Simulation summary

Task: estimate the r2SCAN+rVV10 result for W3V3Si2 (space group R32, rhombohedral).
Answer: cell volume per atom 14 Å³/atom

Q: What does HSE06+D3 give for POBr3 (space group Pnma)?
A: The cell volume per atom is 27 Å³/atom.
When POBr3 (Pnma) is measured, the volume is 29.13 Å³/atom (diffraction).